InGaMgO4 (space group #74) by DFT-HSE06 → calculated smallest direct gap 3.913 eV, hole mass (harmonic mean over directions) 1.323 m_e
ordered Mg0.5Zn0.5O (space group #160), biaxially strained by -1% in the (0001) plane by DFT-PBEsol → calculated smallest direct gap 1.435 eV [measured: Mg0.5Zn0.5O (alloy, P63mc): band gap 4.5 eV (film)]
ordered Sc0.5In0.5N (space group #141), under 10 GPa pressure by mBJ → calculated smallest direct gap 3.028 eV
Cd3ZnSe2Te2 (space group Amm2) by MN15-L → calculated smallest direct gap 0.928 eV
ordered Sc0.25Al0.75N (space group #38) by WC → calculated smallest direct gap 3.108 eV
MgScIrSi (space group #216) by SCAN → calculated smallest direct gap 1.140 eV
ordered KI0.25Cl0.25Br0.5 (space group #82) by DFT-HSE06 → calculated smallest direct gap 4.980 eV
Al2HfO5 (space group #15) by PBE0+SOC → calculated smallest direct gap 6.757 eV
Zr3N4 (space group R-3m), +1.6% biaxial strain in the (0001) plane, other dimensions held by DFT-HSE06 → calculated smallest direct gap 2.046 eV [measured: unstrained Zr3N4 (cubic (c-Zr3N4), I-43d): band gap 1.6 eV]
SnSi3 (space group P3m1), -3% uniaxial strain along [0001] by DFT-HSE06 → calculated smallest direct gap 0.481 eV
GeS2 (space group #43), applied [001]–[010] shear of +1.5% by DFT-PBEsol → calculated smallest direct gap 2.429 eV
NaAgCdGeO4 (space group I-4) by DFT-PBEsol → calculated smallest direct gap 0.729 eV
Ba2SrPbSe4 (space group #10) by LDA (VWN) → calculated smallest direct gap 2.154 eV
PNS (space group I212121) by DD-r2SCANH → calculated smallest direct gap 4.542 eV
MgZn2Te3 (space group #36) by DFT-HSE06 → calculated smallest direct gap 2.578 eV
CuAlSiO4 (space group #74) by HSE12s → calculated smallest direct gap 2.815 eV